According to optB86b-vdW, MgRuZn intermetallic (space group Imma) has a volume of 15.7 Å³ per atom.
According to SevenNet-l3i5 (machine-learned potential), FeRh2In intermetallic (space group P4/mmm) (pressure: 3 GPa) (remark: doubtful: it relaxed to a cell whose proportions differ from the given one's by over 8%) has a lowest optical phonon at the zone centre (negative if imaginary) of 29.30 cm⁻¹.
According to r²SCAN, chalcopyrite AsGa2Sb has a volume of 25.6 Å³ per atom.
According to HSE, AsGa4In3P6 (space group R3m) has a calculated band gap of 1.53 eV.
According to rVV10, In2ZrF6 (indium zirconium fluoride) (space group P-3m1) has an elastic Debye temperature of 174.0 K.
According to PET-OMat-S+D3(BJ) (machine-learned potential), AgZn2GaSe4 (silver zinc gallium selenide) (space group I-42m) (ε_[110] = +1.2%, uniaxial) has a volume of 23.7 Å³ per atom.
According to mBEEF, KCsAl2Si2 (potassium cesium aluminum silicide) (space group P4mm) has a volume of 29.3 Å³ per atom.
According to DFT-LDA, zirconium trisulfide (space group P21/m) (ε_[010] = +1.5%, uniaxial) has a volume of 19.6 Å³ per atom.
At the r²SCAN level, antiperovskite Sr3SnO (space group Pm-3m) (-2.4% biaxial strain in the (001) plane) shows a density of 5.021 g/cm³, a mean distance to the nearest neighbour of 2.738 Å, a shortest distance from Sn to its first shell of neighbours of 3.552 Å, a longest distance from Sn to its first shell of neighbours of 3.619 Å and a strain normal to the (001) plane of 1.243 %. In the lab, unstrained Sr3SnO (perovskite type, Pm-3m) shows a density of 4.78 g/cm³.
At the vdW-DF-cx level, Hf3ScPd2Au6 (space group I4mm) (remark: doubtful: it includes the strain energy of another functional's geometry) shows a formation energy of -0.76 eV per atom.
According to PET-OMat-S (machine-learned potential), barium thiosilicate (space group P21/m) has a formation energy of -1.63 eV per atom.
According to HSE, Cd2GeSe4 (space group I-42m) ((001)-plane biaxial strain: +2.4%, cell clamped out of plane) has a calculated band gap of 2.16 eV.
At the r²SCAN level, BClLa2 (space group R-3m) shows a formation energy of -1.04 eV per atom.
At the GGA-PBEsol level, barium germanate (space group R-3) (remark: without LO-TO splitting) shows a highest zone-center phonon frequency of 667 cm⁻¹.
At the GGA-PBEsol level, Sc2Se3 (space group Immm) shows a lowest optical phonon at the zone centre (negative if imaginary) of 70.15 cm⁻¹.
At the DFT-LDA level, Cs2Pt3Te4 (cesium platinum telluride) (space group Fmmm) shows a volume of 31.3 Å³ per atom.
At the GGA-PBEsol level, NbAu intermetallic (space group Cmme) shows a transverse speed of sound in a polycrystal of 1.621 km/s and an elastic Debye temperature of 212.1 K.
At the HSE level, Ca2ZnGa intermetallic (space group Fm-3m) (lattice parameters set to Ca2AuGa values) shows a density of states within about 0.2 eV of the Fermi level of 0.443 states/eV per atom and a mean Fermi velocity of 8.495 10⁵ m/s.
According to r2SCAN+D3(BJ)-ATM, gallium(III) selenide (space group I41md) (-1.2% (001) biaxial strain) has a mean electronic relative permittivity of 5.536, a long-wavelength refractive index (mean over directions) of 2.353 and a birefringence (extraordinary less ordinary index) of -0.058. Experimentally, unstrained Ga2Se3 (F-43m) has a refractive index of 2.7 (Wemple-DiDomenico fit to the index from reflectance below the gap). Experimentally, unstrained Ga2Se3 (phase not stated) has an electronic permittivity of 8.9.
According to AM05, CN3TaZr3 (space group Pmm2) (lattice parameters set to HfZr3CN3 values) (remark: doubtful: the k-mesh, or the interpolation on it, may be too coarse) has a density of states within about 0.2 eV of the Fermi level of 0.328 states/eV per atom.
According to r²SCAN, HfTaRh2 (space group P-1) has a volume of 16.8 Å³ per atom.
According to HSE, InAuI2 (space group C2/m) (+0.5% uniaxial strain along [100]) has a calculated band gap of 1.26 eV.
According to r²SCAN, BaLaNi2Bi2 (space group P-3m1) (remark: without LO-TO splitting) has a highest zone-center phonon frequency of 184 cm⁻¹.
According to vdW-DF3-opt1, MgAu2ZnGa intermetallic (space group P3m1) has a density of states within about 0.2 eV of the Fermi level of 0.250 states/eV per atom.
According to revTPSS, S2Se4WZr2 (space group P3m1) (remark: doubtful: it includes the strain energy of another functional's geometry) has a formation energy of -1.01 eV per atom.
According to r²SCAN, TiNbMoCu intermetallic (space group F-43m) has a lowest optical phonon at the zone centre (negative if imaginary) of 173.6 cm⁻¹.
According to GGA-PBEsol, BaSr2CaTe4 (barium strontium calcium telluride) (space group Cmmm) has a formation energy of -1.71 eV per atom.
At the rVV10 level, LuHAt2 (space group P63/mmc) shows a formation energy of -1.03 eV per atom.
According to rVV10, TiReSSe3 (space group P3m1) has a density of states within about 0.2 eV of the Fermi level of 0.712 states/eV per atom, a spin polarisation near the Fermi level of 37.73 %, a shear modulus (Hill average) of 18.24 GPa, a Young's modulus (Hill average) of 48.60 GPa, an elastic constant C11 of 105.7 GPa and an elastic constant C12 of 67.19 GPa.
At the GGA-PBEsol level, W2Si (tungsten silicide) (space group P-3m1) shows a density of states within about 0.2 eV of the Fermi level of 0.653 states/eV per atom, a mean Fermi velocity of 6.247 10⁵ m/s, a Drude plasma energy (mean over directions) of 7.423 eV, a Drude plasma energy (in the basal plane) of 6.991 eV, a Drude plasma energy (along c) of 8.220 eV and a resistivity times mean free path, ρλ (mean over directions) of 6.384 10⁻¹⁶ Ω m².
According to r2SCAN+D4, SrAl4O7 (space group C2/c) (-1% uniaxial strain along [010]) has a calculated smallest direct gap of 4.537 eV. As measured, SrAl4O7 (C2/c) has an optical gap of 5.11 eV (powder, doped with 15% Dy3+, combustion synthesis, UV absorption).
According to GGA-PBEsol, CdGaInO6Si (space group R3) has a bulk modulus of 188 GPa.